{"formula": "ThAl", "sg": "Cmcm", "case": "+3.6% uniaxial strain along [100], other dimensions held", "xc": "DFT (PBEsol)", "remark": "without LO-TO splitting", "highest Γ-point phonon frequency [cm^-1]": 334}
{"formula": "BaEu3I8", "sg": "I4/mmm", "xc": "PBE+U", "E_form [eV per atom]": -1.92}
{"formula": "α-quartz silica", "case": "(0001) in-plane biaxial strain of +1.2%", "xc": "PET-OMAD-S+D3(BJ) (machine-learned potential)", "volume per atom [Å^3/atom]": 12.6, "observed": "unstrained SiO2 (P3221): volume = 12.56 Å³/atom (diffraction)"}
{"formula": "ilmenite-type lithium niobate", "case": "(0001) in-plane biaxial strain of -2.4%", "xc": "DFT (PBEsol)", "volume per atom [Å^3/atom]": 10.6, "observed": "unstrained LiNbO3 (R-3): volume = 11.26 Å³/atom (diffraction)"}
{"formula": "CoRhMoNb", "sg": "Pmmm", "case": "at 7.5 gigapascals", "xc": "DFT (r2SCAN)", "theoretical energy band gap [eV]": 0.00}
{"formula": "NbSiAs", "sg": "P4/nmm", "xc": "PET-OMAD-S (machine-learned potential)", "remark": "without LO-TO splitting", "highest Γ-point phonon frequency [cm^-1]": 410}
{"formula": "Ni5CoPdMn", "sg": "Pmm2", "xc": "PET-OMat-S (machine-learned potential)", "volume per atom [Å^3/atom]": 11.6}
{"formula": "SnCuBaO4", "sg": "I4mm", "case": "at 8 gigapascals", "xc": "DFT (PBE)", "volume per atom [Å^3/atom]": 13.6}
{"formula": "V3K2RbO8", "sg": "P-3m1", "xc": "DFT (r2SCAN)", "total magnetic moment per atom [μB per atom]": 0.00}
{"formula": "VTiI6", "sg": "P-31m", "case": "uniaxial strain ∥ [0001]: -0.5%", "xc": "PBE+D3(BJ)", "theoretical energy band gap [eV]": 0.00}
{"formula": "SnSiGe2", "sg": "I-42d", "case": "(001) in-plane biaxial strain of +1.5%", "xc": "GFN1-xTB (tight binding)", "volume per atom [Å^3/atom]": 25.5}
{"formula": "R8 Si", "sg": "R-3", "xc": "spline MEAM (force field)", "remark": "doubtful: this method may have relaxed the cell to another structure than the given one", "polycrystalline shear modulus in the Voigt-Reuss-Hill approximation [GPa]": 108.0, "aggregate Young's modulus Y (VRH) [GPa]": 277.0, "ΔE vs. the cubic diamond phase [meV atom⁻¹]": 75.50, "Poisson's ratio νH in the Hill approximation": 0.283, "empirical Vickers hardness estimate [GPa]": 16.30, "vL (polycrystal) [km/s]": 11.42, "observed": "Si (Fd-3m): shear modulus = 67 GPa (polycrystal, 298 K), Young's modulus = 163 GPa, Poisson's ratio = 0.23 (substrate, approximate), longitudinal speed of sound = 8.929 km/s (298 K, quasi-isotropic); Si (cubic, Fd-3m): Knoop hardness = 1150 kgf/mm² (298 K)"}
{"formula": "orthorhombic ZnSiN2", "sg": "Pna21", "xc": "PBEsol+D3", "CBM effective mass [m_0]": 0.32}
{"formula": "Sn2SeTe", "sg": "P4/mmm", "xc": "DFT (r2SCAN)", "a [Å]": 4.390, "unit-cell parameter c [Å]": 6.210, "density [g/cm3]": 6.159, "⟨dNN⟩ [Å]": 3.104}
{"formula": "ZnMgSe2", "sg": "P3m1", "xc": "MACE-MPA-0 (machine-learned potential)", "bulk modulus [GPa]": 51}
{"formula": "antiperovskite PbCa3O", "xc": "PBE0", "theoretical energy band gap [eV]": 0.82}